DFT results

| formula | symmetry | system | functional | result | experimental value |
|---|---|---|---|---|---|
| InGa2Al2As5(11-20) slab | R3m | 6.1 Å thick layer | PBEsol | specific surface energy 0.72 J m-2 | - |
| RuCuAl4 | R-3m | (11-20) surface, 8.2 Å film | PBEsol | WF 4.47 eV | - |
| monoclinic HfO2 | P21/c | - | PBE | cell volume per atom 11.8 Å³ per atom | volume = 11.53 Å³/atom (diffraction) |
| InGaSe2 | - | Zn substituting for In in a sheet, 1 in 9 | PBE | lattice parameter a 3.952 Å; thickness d from the bottommost to the topmost atom 5.165 Å; doped-site bond distance d_avg, averaged over the 4 nearest neighbours 2.481 Å; per-atom area change ΔA/A_0 0.373 % | - |
| In3PAs2(100) slab | Imm2 | 6.4 Å thick layer | HSE06 | calculated band-gap energy 1.06 eV | bulk In3PAs2 (alloy, F-43m): band gap = 0.7 eV (0 K, transmission edge and photoluminescence) |
| LiMnRhO4 | Imma | - | PBEsol | calculated largest E_g near the Fermi energy 0.239 eV; calculated E_gap (HOMO-LUMO) 0.239 eV | - |
| rock-salt HfC | Fm-3m | - | SevenNet-l3i5 (machine-learned potential) | bulk modulus 242 GPa | bulk modulus = 242 GPa (room-temperature experiment of Brown et al. 1966) |
| chalcopyrite MgSiAs2 | I-42d | (110) surface, 10.5 Å film | PBEsol | specific surface energy 0.72 J m-2 | - |